compound, symmetry, system, functional, result, experiment
Ta2Mo4CN5, P3m1, -, revPBE, average DOS within approximately ±0.4 eV of the Fermi level 0.391 states/eV per atom, -
monoclinic ordered PbGe0.25Sn0.75, #3, -, PET-OMat-S (machine-learned potential), V/N 38.3 A^3/atom, -
orthorhombic Ag5CuSn2, #25, under uniaxial strain of +1.5% in the [100] direction, PBE, V/N 18.9 A^3/atom, -
hexagonal Mo3TlTe3, #176, under uniaxial strain of -0.8% in the [0001] direction, PBEsol, V/N 25.0 A^3/atom, unstrained Mo3TlTe3 (P63/m): volume 25.20 Å³/atom (diffraction)